First-principles data

## VNb2GeSi5 in I4mm, at 9 GPa
PBE results
V/N: 13.8 Å^3/atom

## Zn3B2Ge3C2 in P-6m2
SCAN results
V/N: 12.8 Å^3/atom

## NbSn2S6 in P-3m1
LDA results
V/N: 20.4 Å^3/atom

## LiCuSi2 in Cmcm
MACE-MPA-0 (machine-learned potential) results
V/N: 15.7 Å^3/atom

## Zn2AsBr in P2, +1.6% biaxial strain in the (001) plane
PET-MAD-S 1.6+D3(BJ) (machine-learned potential) results
V/N: 23.3 Å^3/atom

## Ge3C in P3m1
GFN1-xTB (tight binding) results
V/N: 18.6 Å^3/atom

## ZrSi2C3 in P3m1
PBE results
V/N: 12.4 Å^3/atom

## Sn3SSe2 in I4/mmm
PET-OMat-S (machine-learned potential) results
V/N: 26.9 Å^3/atom

## PbSi4C3Ge2 in I-4m2
MACE-MPA-0 (machine-learned potential) results
remark: doubtful: it relaxed to a cell whose proportions differ from the given one's by over 8%
V/N: 15.9 Å^3/atom

## SnSi2O6 in C222
optB88-vdW results
V/N: 16.2 Å^3/atom

## Ba2InTaO6 in P4/mmm
PET-MAD-S 1.6 (machine-learned potential) results
V/N: 14.4 Å^3/atom

## TiReS2Te2 in P-6m2
PBE+D3(BJ) results
V/N: 20.0 Å^3/atom

## SnAsBr in P3m1
optB88-vdW results
V/N: 29.0 Å^3/atom

## simple cubic Bi
PBE results
V/N: 35.2 Å^3/atom
lab value: Bi (R-3m): volume 35.39 Å³/atom (diffraction)

## RuWTi2O8 in Cm
r2SCAN results
V/N: 12.1 Å^3/atom

## TaSi4CGe4 in Imm2
PBE results
V/N: 19.8 Å^3/atom